First-principles data

crystal & symmetry & system & method & result & experiment \\
\hline
Ba4HfV3O12 & Cmmm & - & PBE+U & a-axis length 7.979 Å; lattice parameter b 16.41 Å; c-axis lattice parameter 4.086 Å & - \\
2H-CuGaO2 & P63/mmc & +1.6% biaxial strain in the (0001) plane & GGA-PBE & a-axis length 3.070 Å; c-axis lattice parameter 11.49 Å; mass per unit volume 5.851 g/cm^3; mean distance to the closest neighbouring atom 1.912 Å; distance from gallium to the closest atom in its first coordination shell 2.037 Å; maximum first-shell bond length around gallium 2.037 Å & unstrained CuGaO2 (R-3m): density 6.034 g/cm³ (X-ray) \\
TiCoAs & Pnma, no. 62 & - & GGA-PBE & a-axis length 6.228 Å; lattice parameter b 3.708 Å; c-axis lattice parameter 7.061 Å & - \\
ZrMoN$_2$ & P$\bar{6}$m2, no. 187 & +0.5% biaxial strain in the (0001) plane & GGA-PBEsol & a-axis length 2.994 Å; c-axis lattice parameter 5.550 Å; mass per unit volume 8.296 g/cm^3; mean distance to the closest neighbouring atom 2.182 Å; distance from zirconium to the closest atom in its first coordination shell 2.290 Å; maximum first-shell bond length around zirconium 2.290 Å & - \\
CuGaI4 & P2/m & at 1.5 GPa & r2SCAN+D3(BJ) & a-axis length 6.484 Å; lattice parameter b 3.967 Å; c-axis lattice parameter 6.822 Å; mass per unit volume 6.065 g/cm^3; mean distance to the closest neighbouring atom 2.768 Å & - \\
high tridymite (silicon dioxide) & - & - & GGA-PBE & a-axis length 5.279 Å; c-axis lattice parameter 8.616 Å; mass per unit volume 1.919 g/cm^3; mean distance to the closest neighbouring atom 1.616 Å; distance from silicon to the closest atom in its first coordination shell 1.616 Å; maximum first-shell bond length around silicon 1.616 Å & a = 5.01, c = 8.18 Å (α-tridymite, hexagonal cell), density 2.2 g/cm³ (high tridymite, high-temperature form) \\
NaSr3BiO6 & R-3c & - & GGA-PBE & a-axis length 10.08 Å; c-axis lattice parameter 11.89 Å; mass per unit volume 5.624 g/cm^3; mean distance to the closest neighbouring atom 2.273 Å; distance from sodium to the closest atom in its first coordination shell 2.483 Å; maximum first-shell bond length around sodium 2.483 Å & - \\
Ti2Fe4SnC & P4/mmm & - & GGA-PBEsol & a-axis length 3.977 Å; c-axis lattice parameter 5.785 Å; mass per unit volume 8.162 g/cm^3; mean distance to the closest neighbouring atom 2.419 Å & - \\
MnWO4 & P2/c & - & PBE+U & a-axis length 4.882 Å; lattice parameter b 5.854 Å; c-axis lattice parameter 5.119 Å; interaxial angle β in the conventional cell 91.60 ° & a = 4.823, b = 5.753, c = 4.992 Å (monoclinic wolframite, 1.5 K, diffraction, on the paper's own axes) \\
V2Ni12P7 & P-6 & - & GGA-PBE & a-axis length 8.993 Å; c-axis lattice parameter 3.402 Å & - \\
CrAl3O6 & R3 & - & PBE+U & a-axis length 4.881 Å; c-axis lattice parameter 13.28 Å & - \\
GeSi7 & R3m & - & GGA-PBEsol & a-axis length 3.862 Å; c-axis lattice parameter 37.83 Å; mass per unit volume 2.745 g/cm^3; mean distance to the closest neighbouring atom 2.357 Å & - \\
BaSrAl$_8$ & C2/m, no. 12 & - & GGA-PBE & a-axis length 6.413 Å; lattice parameter b 11.31 Å; c-axis lattice parameter 6.377 Å; mass per unit volume 3.165 g/cm^3; mean distance to the closest neighbouring atom 2.838 Å; interaxial angle β in the conventional cell 90.13 ° & - \\
AsTe & Fm-3m & - & GGA-PBE & a-axis length 5.923 Å; mass per unit volume 6.474 g/cm^3; mean distance to the closest neighbouring atom 2.962 Å; distance from arsenic to the closest atom in its first coordination shell 2.962 Å; maximum first-shell bond length around arsenic 2.962 Å & - \\
BaSrZr$_2$O$_6$ & Pmm2, no. 25 & -3% uniaxial strain along [001] & GGA-PBEsol & a-axis length 4.177 Å; lattice parameter b 8.352 Å; c-axis lattice parameter 4.048 Å; mass per unit volume 5.919 g/cm^3; mean distance to the closest neighbouring atom 2.222 Å; ⟨ε$_⊥$⟩ 0.628 % & - \\
GaTe (gallium(II) telluride) & - & freestanding sheet & r²SCAN & a-axis length 4.087 Å; mean distance to the closest neighbouring atom 2.554 Å; thickness d from the bottommost to the topmost atom 4.948 Å; distance from gallium to the closest atom in its first coordination shell 2.433 Å; maximum first-shell bond length around gallium 2.674 Å & - \\